| formula | space group | case | measured | functional | remark | result |
|---|---|---|---|---|---|---|
| Fe2Pt3Cu2 | C2/m | - | - | optPBE-vdW | - | DOS within ~0.2 eV of E_F 0.680 states/eV per atom; spin polarization ratio near the Fermi energy -40.81 %; maximum site-projected spin moment 2.754 Bohr magnetons |
| dicobalt boride (Co2B) | Fddd | - | Co2B (Al2Cu type, I4/mcm): saturation moment per atom 0.507 μB (bulk magnetic measurements) | OFR2 | - | net spin moment 0.7 μB/atom |
| BaMgSeSO8 | R3 | at 10 GPa | - | DFT-r2SCAN | - | theoretical min. direct gap 5.246 eV |
| LuCu6O8 | Fm-3m | - | - | DFT-PBEsol | without LO-TO splitting | highest Γ-point phonon frequency 557 cm^-1 |
| InAlS3 | R3c | biaxially strained by -1% in the (0001) plane | - | WC | - | average volume per atom 19 Å3/atom |
| CrIrTe | Cmcm | at 4 GPa | - | r2SCAN+D3(BJ) | - | unit-cell edge length a 3.732 Å; lattice parameter b 15.71 Å; lattice parameter c 3.816 Å; mass density 11.04 g cm⁻³; mean distance to the closest neighbouring atom 2.471 Å; shortest center-to-vertex distance in the Cr coordination polyhedron 2.348 Å |
| titanium orthosilicate (TiSiO4) | Cmmm | - | - | DFT-PBEsol | - | conduction-band effective mass 0.82 m_0 |
| trirutile-type magnesium ditantalate | - | biaxially strained by -4.5% in the (001) plane | MgTa2O6 (P42/mnm): optical gap 4.28 eV (at an unstated temperature, from the absorption edge in transmission, on a single crystal) | DSH | - | theoretical band-gap energy 5.7 eV |
| Cs2Mg2Zn6As3P3 | C2 | 67% unlike-species pairs, C2 ordering | - | DFT-r2SCAN | - | relative energy vs. the C2 ordering with 73% heteroatomic pairs -0.024 meV per atom |
| wurtzite zinc monoxide | P63mc | shear strain of +0.75% between the [11-20] and [1-100] directions | unstrained ZnO (wurtzite, P63mc): hole mass 0.59 m_e (single value) | DFT (LDA) | - | harmonic mean of the directional hole effective masses 0.449 m_0; strain-induced change in total energy 0.084 meV per atom; τ_shear 0.312 GPa |
| La4TiTeSe2 | I4/mmm | - | - | SevenNet-0 (machine-learned potential) | - | arithmetic mean of the Voigt and Reuss shear moduli 13.32 GPa; Hill-averaged Young's modulus 36.53 GPa; c11 103.8 GPa; c12 21.43 GPa; c13 19.06 GPa; c33 99.43 GPa |
| Mg5AgIn | P4/mmm | - | - | DFT-r2SCAN | - | DOS within ~0.2 eV of E_F 0.299 states/eV per atom |
| ZnGaAsS | R3m | - | - | DFT-PBEsol | - | average volume per atom 21 Å3/atom |
| 1T-titanium disulphide | - | -1% strain applied along the [0001] axis | - | HSE06+D3(BJ) | - | theoretical min. direct gap 1.158 eV |
| Cu8Ru | I4/mmm | - | - | DFT-r2SCAN | - | DOS within ~0.2 eV of E_F 0.639 states/eV per atom; arithmetic mean of the Voigt and Reuss shear moduli 50.90 GPa; Hill-averaged Young's modulus 139.3 GPa; c11 275.4 GPa; c12 93.85 GPa; c13 161.3 GPa |
| Al3Cu4 | I4/mmm | in the Ti3Cu4 lattice | - | PBEsol+SOC | - | DOS within ~0.2 eV of E_F 0.198 states/eV per atom |
| C18H10S2 | P21/c | - | - | GW (G0W0@r2SCAN) | - | theoretical band-gap energy 3.9 eV |
| MgGeSbAs | C2 | 67% unlike-species pairs, C2 ordering | - | PBEsol0 | doubtful: it includes the strain energy of another functional's geometry | energy relative to the I212121 ordering -0.033 meV per atom |
| MnFe | Cmmm | - | - | DFT-PBEsol | doubtful | average volume per atom 10 Å3/atom |
| CdMgSeTe | Pmn21 | in the HgMgSeTe lattice | - | DFT-r2SCAN | - | compression modulus 43 GPa |
| lithium iodide (LiI) | P63/mmc | - | LiI (Fm-3m): volume 27.00 Å³/atom (diffraction) | vdW-DF2 | - | average volume per atom 29 Å3/atom |
| Al8N4P2SbAs | Cm | - | - | PET-OMat-S (machine-learned potential) | - | E_form -0.7 eV atom⁻¹ |
| FePt3Ni8 | P2/m | biaxially strained by -1.5% in the (100) plane | - | SevenNet-l3i5 (machine-learned potential) | - | strain-induced change in total energy 5.036 meV per atom; ⟨σ_∥⟩ (tension positive) -4.487 GPa |
| Zn3HgSe4 | Fmm2 | Amm2 order | - | PBE0 | - | theoretical band-gap energy 2.2 eV |
| Ga4TeSe3 | Cm | - | - | rev-vdW-DF2 | - | harmonic mean of the directional hole effective masses 0.182 m_0 |
| rutile nickel(IV) oxide | - | - | - | rVV10 | - | E_form -0.8 eV atom⁻¹ |
| ZrPt6Ag | Amm2 | - | - | SevenNet-l3i5 (machine-learned potential) | - | transverse elastic wave velocity in the polycrystal 1.823 km/s; θ_D^el 240.9 K |
| SnTe3 | P4/mmm | - | - | HSE12s | - | theoretical band-gap energy 0.0 eV |
| Ba3GeO | Pm-3m | in the Ba3SnO lattice | - | DFT-r2SCAN | - | longitudinal sound speed in the polycrystalline material 3.591 km/s; transverse elastic wave velocity in the polycrystal 2.179 km/s; θ_D^el 224.3 K |
| La2YBiSb | Pmc21 | - | - | PET-MAD-S 1.6 (machine-learned potential) | - | average volume per atom 33 Å3/atom |
| C4H8N10S8 | P-1 | - | - | r2SCAN+D3(BJ) | - | theoretical min. direct gap 1.303 eV |
| Cu2CdSiS4 | Aem2 | - | - | DFT-r2SCAN | - | E_form -0.5 eV atom⁻¹ |